With PET-OMAD-S (machine-learned potential), we obtain for Hf2MnRh [P4/mmm, no. 123] an elastic constant C44 of 64.08 GPa, a polycrystalline Poisson's ratio ν (Hill average) of 0.317, a polycrystalline longitudinal sound velocity of 4.501 km s⁻¹, a transverse sound velocity v_t of the polycrystalline aggregate of 2.328 km s⁻¹ and a Θ_D (elastic) of 308.5 K.
Calculations on orthorhombic barium indate (uniaxial strain ∥ [100]: -1.2%) with r2SCAN meta-GGA yield a unit cell dimension a of 16.51 Å, a unit-cell parameter b of 6.169 Å, a c-axis lattice parameter of 6.005 Å, a D_calc of 6.346 g/cm³, an average nearest-neighbor distance of 2.215 Å and a d_min(In–first shell) of 2.036 Å. In experiments on Ba2In2O5 (Ima2), a = 16.754, b = 6.105, c = 5.973 Å (diffraction, on the paper's own axes).
Calculations on TeO3 [R-3c] (-1.5% biaxial strain in the (11-20) plane) with DFT (PBEsol) yield an energy relative to the unstrained structure of 5.096 meV atom⁻¹ and an avg. in-plane stress (+ = tension) of -4.778 GPa.
Calculations on Pb2CdSSe2 [P-3m1, no. 164] with TM yield a calculated minimum direct energy gap of 0.638 eV.
With HSE06+BSE, we obtain for Cs2O8IBr [I-4m2, no. 119] (+1.5% biaxial strain in (001), no Poisson relaxation) a ground-state direct-exciton binding energy of 2.914 eV and an optical gap (lowest bright exciton) of 3.134 eV.
With DFT (PBEsol), we obtain for MgZr3N [Pmmm, no. 47] a ΔH_f of -0.79 eV/atom.
Calculations on PdAu2Sn4 [R-3m, no. 166] (+3% [0001] uniaxial strain, lateral dimensions fixed) with HISS+SOC yield a D(E) averaged from about 0.2 eV below to about 0.2 eV above E_F of 0.358 states/eV per atom, an energy relative to the unstrained structure of 8.067 meV atom⁻¹ and a σ_uniaxial (tensile > 0) of 3.661 GPa.
With GLLB-SC, we obtain for Si2CGe [I-42d, no. 122] ((001) in-plane biaxial strain of -2.25%) a calculated bandgap of 1.15 eV.
With AM05, we obtain for Ti4V [I4/m, no. 87] (remark: doubtful: it includes the strain energy of another functional's geometry) a ΔH_f of 0.08 eV/atom.
Calculations on GaAlAsSb [Pmc2_1, no. 26] with DFT-LDA yield a V/N of 25.1 Å3/atom.
Calculations on Ga2Si2O7 [Fd-3m, no. 227] with HSE06 hybrid DFT (remark: without LO-TO splitting) yield a top zone-centre optical mode of 963 cm^-1.
Calculations on YWN3 [Pm, no. 6] with DFT-LDA (remark: doubtful: it includes the strain energy of another functional's geometry) yield a ΔH_f of -1.28 eV/atom.